Simulation summary

Compound	Symmetry	lab value	Theory	MLIP-relaxed volume (no DFT relaxation) [Å^3/atom]	E_f (MLIP energy and geometry, not DFT-relaxed) [eV atom⁻¹]	MLIP energy above competing phases (MLIP-relaxed structure, no DFT relaxation) [meV per atom]
Be2ZrB2O7	P1, no. 1	-	a learned potential, on a structure that the potential relaxed and DFT didn't	8.68	-2.944	200
BaY2TiO6	P21, no. 4	-	a learned potential, on a structure that the potential relaxed and DFT didn't	13.30	-3.625	91
Na2AlBO4	Pc, no. 7	-	a learned potential, on a structure that the potential relaxed and DFT didn't	10.31	-2.699	48
MnAsF8	C2/m, no. 12	-	a learned potential, on a structure that the potential relaxed and DFT didn't	12.24	-2.349	57
Li2GeO3	Immm, no. 71	Li2GeO3 (Cmc21): volume = 10.66 Å³/atom (diffraction)	a learned potential, on a structure that the potential relaxed and DFT didn't	7.96	-2.205	72
MnFeO4H2	Fdd2	-	a learned potential, on a structure that the potential relaxed and DFT didn't	8.17	-1.596	23
LiO	C2/m	Li2O2 (P63/mmc): formation enthalpy = -151.7 kcal/mol (298 K); LiO (P63/mmc): volume = 8.37 Å³/atom (diffraction)	a learned potential, on a structure that the potential relaxed and DFT didn't	8.72	-1.623	21
Mn2V3O8	C2/m, no. 12	-	a learned potential, on a structure that the potential relaxed and DFT didn't	10.68	-2.394	16